DFT results

HSEsol run on Al₆Te₂Se₃S in P3m1, no. 156, (0001) plane strained biaxially by +1% finished: calculated minimum direct band gap = 2.204 eV
DFT-HSE06 run on Ag₂AlBSe₄ in I-4, no. 82 finished: calculated minimum direct band gap = 2.446 eV, mh* (harmonic average over directions) = 0.739 m_0
DFT-PBEsol run on SrRhO₆Cl in P312, no. 149 (remark: doubtful: two programs disagree under PBEsol) finished: calculated minimum direct band gap = 0.897 eV
HISS run on Na₂Al₂As₃ in P2₁/c, no. 14, (010) plane strained biaxially by -1.2% finished: calculated minimum direct band gap = 2.193 eV
DFT-HSE06 run on CsKNb2O6 in Amm2, on the lattice of RbKNb2O6 finished: calculated minimum direct band gap = 4.216 eV
WC run on SrCaS₂O₈ in R-3, no. 148, +0.8% uniaxial strain parallel to [0001] finished: calculated minimum direct band gap = 6.157 eV
DFT-r2SCAN run on In₃PAs₂ in Imm2, no. 44, (001) plane strained biaxially by -0.8% finished: calculated minimum direct band gap = 0.381 eV [experimental value: unstrained In3PAs2 (alloy, F-43m): band gap = 0.7 eV (0 K, transmission edge and photoluminescence)]
DFT (LDA) run on Ag₃AuHg₂O₈ in P-1, no. 2, +2% uniaxial strain parallel to [100] finished: calculated minimum direct band gap = 0.809 eV
DFT-HSE06 run on dolomite-type CdMgC₂O₆ finished: calculated minimum direct band gap = 6.531 eV
DFT (LDA) run on Ca₂SeF₂ in P-3m1, no. 164, lattice fixed to that of Ca₂SF₂ finished: calculated minimum direct band gap = 2.736 eV
DFT-HSE06 run on Ga₄Al₃N₂As₅ in Imm2, no. 44 finished: calculated minimum direct band gap = 0.604 eV
DFT-HSE06 run on SrAu₂GeO₄ in I222, no. 23, -2% uniaxial strain parallel to [010] finished: calculated minimum direct band gap = 2.103 eV, strain-induced change in total energy = 2.684 meV per atom, applied uniaxial stress (σ > 0 for tension) = -2.403 GPa
HSE06+D3(BJ) run on TiHfSn₂S₈ in P2/m, no. 10 finished: calculated minimum direct band gap = 0.710 eV
B3LYP run on Hg₄Zn₂Se₅Te in P3m1, no. 156 (remark: doubtful: the k-mesh, or the interpolation on it, may be too coarse) finished: calculated minimum direct band gap = 0.471 eV
GW (G0W0 from r2SCAN) run on CsInCdCl₆ in P312, no. 149 finished: calculated minimum direct band gap = 6.403 eV
evGW0@PBEsol run on MgCd₄S₂Se₃ in R3m, no. 160 finished: calculated minimum direct band gap = 1.714 eV
PBE0 run on chalcopyrite CuGaTe2 in I-42d, +3% uniaxial strain along [100], other dimensions held finished: calculated minimum direct band gap = 1.760 eV [experimental value: unstrained CuGaTe2 (chalcopyrite, I-42d): band gap = 1.23 eV]
evGW@r2SCAN run on Ga₂BN₃ in Imm2, no. 44, at 5 GPa finished: calculated minimum direct band gap = 4.768 eV
RS-DDH run on FrKLuAgCl6 in F-43m finished: calculated minimum direct band gap = 6.782 eV, 50th-percentile optical transition energy = 12.31 eV
DFT-HSE06 run on Pb₈S₅Se₃ in C2/m, no. 12, ordered, space group C2/m, 38% unlike pairs finished: calculated minimum direct band gap = 0.840 eV
HSE06+D3 run on C₄H₅N₃O₅ in P-1, no. 2, (001) plane strained biaxially by +1.5% finished: calculated minimum direct band gap = 3.823 eV
DFT-PBEsol run on Hg₂MgZn₃S₆ in Pm, no. 6 finished: calculated minimum direct band gap = 0.799 eV
r2SCAN+rVV10 run on carbon disulfide in P4₂/mnm, no. 136, at 2 GPa finished: calculated minimum direct band gap = 2.710 eV
DFT-HSE06 run on SnGe₃S₂TeSe in Cm, no. 8, at 0.5 GPa finished: calculated minimum direct band gap = 0.317 eV
DD-r2SCANH run on CBrN in Pmmn, no. 59 finished: calculated minimum direct band gap = 8.711 eV
DFT-HSE06 run on Cs4Ag2PAs in Amm2, +0.8% biaxial strain in the (100) plane finished: calculated minimum direct band gap = 1.663 eV, strain-induced change in total energy = 0.415 meV per atom, average in-plane stress (tensile positive) = 0.234 GPa
DFT-HSE06 run on MgZnSSe in Pm, +0.8% biaxial strain in the (001) plane finished: calculated minimum direct band gap = 3.156 eV
DFT-HSE06 run on KGaSnS₄ in I-4, no. 82 finished: calculated minimum direct band gap = 3.623 eV, mh* (harmonic average over directions) = 1.304 m_0 [experimental value: KGaSnS4 (cubic, Pa-3): band gap = 2.1 eV]
HSE06+D3(BJ) run on C₁₃H₁₇Br₂N₅O₂Pt in P-1, no. 2 (remark: doubtful: the cell isn't fully relaxed) finished: calculated minimum direct band gap = 2.955 eV, mh* (harmonic average over directions) = 1.522 m_0
HSE06@PBE run on In4CO4 in Cmc21 finished: calculated minimum direct band gap = 2.249 eV
M06-SX run on hexagonal perovskite barium nickelate, (0001) biaxial strain, ε∥ = +2%, ε⊥ = 0 finished: calculated minimum direct band gap = 3.797 eV
GFN1-xTB (tight binding) run on 3R-molybdenum diselenide in R3m, no. 160, -2% uniaxial strain parallel to [0001] (remark: doubtful: it relaxed to a cell whose proportions differ from the given one's by over 8%) finished: calculated minimum direct band gap = 1.178 eV [experimental value: unstrained MoSe2 (2H, P63/mmc): smallest direct gap = 1.69 eV (single crystal, 77 K, A exciton series limit, E perpendicular to c, exciton absorption series)]